Crystal; Symmetry; experiment; Functional; Remark; Result
FeWCl6; Cc; -; r2SCAN+U+rVV10; -; "largest atomic moment 4.02 μB; magnetisation 0.12 T; lead of parallel spins over the best other order -72 meV per magnetic atom"
La8CoO; P-3m1; -; r2SCAN; -; "largest atomic moment 1.57 μB; magnetisation 0.05 T; size of the spin polarisation at Fermi level 15 %"
monoclinic Ba4Cr3Ni5As8; C2, No. 5; -; r2SCAN; -; "largest atomic moment 2.79 μB; magnetisation 0.00 T; size of the spin polarisation at Fermi level 0.0 %; lead of parallel spins over the best other order -5 meV per magnetic atom"
tetragonal CoF4; I4_1md, No. 109; -; r2SCAN+U; the magnetic order is undecided; "largest atomic moment 0.75 μB; magnetisation 0.21 T; lead of parallel spins over the best other order 0.1 meV per magnetic atom"
tetragonal HfCo3; P-4m2, No. 115; HfCo3 (C15, Fd-3m): saturation moment per atom 0.09 μB; r2SCAN; -; "largest atomic moment 1.85 μB; magnetisation 0.88 T; size of the spin polarisation at Fermi level 34 %; lead of parallel spins over the best other order 39 meV per magnetic atom"
rhombohedral LaGdI6; R3, No. 146; -; r2SCAN; the magnetic order is undecided; "largest atomic moment 7.01 μB; magnetisation 0.21 T; lead of parallel spins over the best other order 0.0 meV per magnetic atom"
cubic perovskite SrCoO3; Pm-3m, No. 221; ordered moment 2.1 μB (cubic perovskite, polycrystal, for Co, electrochemical synthesis), saturation moment per atom 0.5 μB (cubic perovskite); r2SCAN; -; "largest atomic moment 2.17 μB; magnetisation 0.60 T; size of the spin polarisation at Fermi level 64 %; lead of parallel spins over the best other order 11 meV per magnetic atom"
PdCrO2; R-3m; ordered moment 2.2 μB (delafossite, single crystal, for Cr, 2 K, single-crystal neutron diffraction); r2SCAN; -; "largest atomic moment 2.34 μB; magnetisation 0.00 T; size of the spin polarisation at Fermi level 0.0 %; lead of parallel spins over the best other order -38 meV per magnetic atom"